{"formula": "cubic Mg₂Ge", "case": "point defect Rh_Mg, 3.12% Rh substitution", "xc": "PBE0", "remark": "doubtful: the k-mesh, or the interpolation on it, may be too coarse", "calculated widest gap near the Fermi level [eV]": 0.791, "calculated gap between filled and empty levels [eV]": 0.791, "net spin moment of the cell [μB]": 3, "largest spin moment on one atom [μB]": 0.307, "experiment": "undoped Mg2Ge (cubic, Fm-3m): band gap 0.55 eV"}
{"formula": "Na2ThAg2Se4", "sg": "C2/m", "case": "Pb substituting for Na, 1 in 8", "xc": "DFT-r2SCAN", "calculated widest gap near the Fermi level [eV]": 1.491, "calculated gap between filled and empty levels [eV]": 0.000}
{"formula": "SnTiF6", "sg": "C2/c", "xc": "WC", "calculated widest gap near the Fermi level [eV]": 2.932, "calculated gap between filled and empty levels [eV]": 2.932}
{"formula": "Mg5ZnO6", "sg": "R3", "case": "Al substituting for Mg (site 3 of 3), 1 in 20", "xc": "DFT (LDA)", "calculated widest gap near the Fermi level [eV]": 2.764, "calculated gap between filled and empty levels [eV]": 0.000}
{"formula": "orthorhombic Pt₃MgO₆", "sg": "Cmmm", "case": "point defect Sc_Mg, substituted fraction x = 1/4", "xc": "DFT-HSE06", "remark": "doubtful: a hybrid seldom loses a moment, so this one has probably kept a false state from its start", "calculated widest gap near the Fermi level [eV]": 1.111, "calculated gap between filled and empty levels [eV]": 0.000, "net spin moment of the cell [μB]": 0.000, "largest spin moment on one atom [μB]": 0.000}
{"formula": "cubic SiN₂", "sg": "Pa-3", "case": "point defect Ru_Si, 6.25% Ru substitution", "xc": "DFT-PBEsol", "calculated widest gap near the Fermi level [eV]": 3.341, "calculated gap between filled and empty levels [eV]": 0.000}
{"formula": "SrSiO3", "sg": "Pm-3m", "case": "Ba substituting for Sr, 1 in 8", "xc": "DD-PBE0+SOC", "calculated widest gap near the Fermi level [eV]": 5.500, "calculated gap between filled and empty levels [eV]": 5.500}
{"formula": "monoclinic Ga₄B₃As₇", "sg": "Cm", "xc": "DFT-HSE06", "calculated widest gap near the Fermi level [eV]": 0.947, "calculated gap between filled and empty levels [eV]": 0.947}
{"formula": "orthorhombic La₂CN₃Cl", "sg": "Cmmm", "case": "point defect Te_Cl, substituted fraction x = 1/4", "xc": "DFT-HSE06", "remark": "doubtful: the cells may be in different spin or electronic states, so their differences needn't come from the stated change", "calculated widest gap near the Fermi level [eV]": 2.165, "calculated gap between filled and empty levels [eV]": 0.105}
{"formula": "TiSiO4", "sg": "F-43m", "case": "Hf substituting for Ti, 12.5% Hf", "xc": "DFT-HSE06", "calculated widest gap near the Fermi level [eV]": 5.928, "calculated gap between filled and empty levels [eV]": 5.928}
{"formula": "triclinic AlGa₃AsSb₃", "sg": "P1", "case": "point defect v_Ga⁰ (site 1 of 3), supercell of 32 atoms", "xc": "DFT-HSE06", "calculated widest gap near the Fermi level [eV]": 0.404, "calculated gap between filled and empty levels [eV]": 0.000}
{"formula": "trigonal Sr₂CN₂F₂", "sg": "P-3m1", "case": "point defect S_F, substituted fraction x = 1/8", "xc": "DFT (LDA)", "calculated widest gap near the Fermi level [eV]": 3.082, "calculated gap between filled and empty levels [eV]": 0.000}
{"formula": "monoclinic As₂Se₃", "sg": "C2/m", "case": "vanadium at the arsenic position (3-fold site), substituted fraction x = 1/12", "xc": "PBEsol+SOC", "remark": "doubtful", "calculated widest gap near the Fermi level [eV]": 0.287, "experiment": "undoped As2Se3 (amorphous): optical gap 1.75 eV (approximate)"}
{"formula": "chalcopyrite ZnSiAs2", "sg": "I-42d", "case": "Ge substituting for Zn, 1 in 10", "xc": "RS-DDH", "calculated widest gap near the Fermi level [eV]": 0.779, "calculated gap between filled and empty levels [eV]": 0.472, "experiment": "undoped ZnSiAs2 (chalcopyrite, I-42d): band gap 1.7 eV (298 K)"}
{"formula": "hexagonal LaPO₄", "sg": "P6₂22", "case": "point defect Sn_P, substituted fraction x = 1/6", "xc": "DD-r2SCANH", "remark": "doubtful: the run may have ended in a false, metastable or unconverged electronic or spin state", "calculated widest gap near the Fermi level [eV]": 5.607, "calculated gap between filled and empty levels [eV]": 0.000, "experiment": "undoped LaPO4 (P21/c): optical gap 8.0 eV (host exciton creation energy near 10 K)"}
{"formula": "zinc-blende GaP", "sg": "F-43m", "case": "Br substituting for P, 1 in 16", "xc": "DFT-HSE06", "calculated widest gap near the Fermi level [eV]": 1.635, "calculated gap between filled and empty levels [eV]": 0.000, "experiment": "undoped GaP (F-43m): band gap 2.26 eV (approximate)"}
{"formula": "Ga2Al3P3Sb2", "sg": "Imm2", "case": "neutral P-on-Ga antisite, 30-atom cell", "xc": "SCAN0", "calculated widest gap near the Fermi level [eV]": 1.455, "calculated gap between filled and empty levels [eV]": 1.455}
{"formula": "trigonal Ga₅In₃Se₅S₃", "sg": "P3m1", "case": "point defect S_Se⁰ (site 2 of 5), supercell of 64 atoms", "xc": "HSE06+D3(BJ)", "calculated widest gap near the Fermi level [eV]": 1.650, "calculated gap between filled and empty levels [eV]": 1.650}
{"formula": "K2Li4AsSb", "sg": "Pmm2", "xc": "DFT-PBEsol", "calculated widest gap near the Fermi level [eV]": 0.712, "calculated gap between filled and empty levels [eV]": 0.712}
{"formula": "monoclinic ordered Sn₀.₀₆₂₅Ge₀.₁₂₅Si₀.₈₁₂₅", "sg": "Cm", "case": "point defect Si_Ge⁰ (next to 1 Ge, 2 Si and 1 Sn), supercell of 32 atoms", "xc": "DFT-HSE06", "calculated widest gap near the Fermi level [eV]": 0.724, "calculated gap between filled and empty levels [eV]": 0.724}
{"formula": "cubic MgO₂", "xc": "sX-LDA", "calculated widest gap near the Fermi level [eV]": 6.545, "calculated gap between filled and empty levels [eV]": 6.545, "experiment": "MgO2 (Pa-3): optical gap 4.41 eV (nanostructure, UV-Vis absorption)"}
{"formula": "kesterite-type SnZnCu₂S₄", "case": "point defect Be_Zn, substituted fraction x = 1/4", "xc": "DFT-HSE06", "calculated widest gap near the Fermi level [eV]": 1.468, "calculated gap between filled and empty levels [eV]": 1.468}
{"formula": "orthorhombic AuCsTe", "sg": "Pmma", "case": "point defect Cs_Au⁰, supercell of 24 atoms", "xc": "HLE17", "calculated widest gap near the Fermi level [eV]": 2.441, "calculated gap between filled and empty levels [eV]": 2.441}
{"formula": "trigonal PtSn₃S₄Se₄", "sg": "P3m1", "xc": "DFT-HSE06", "calculated widest gap near the Fermi level [eV]": 1.087, "calculated gap between filled and empty levels [eV]": 1.087}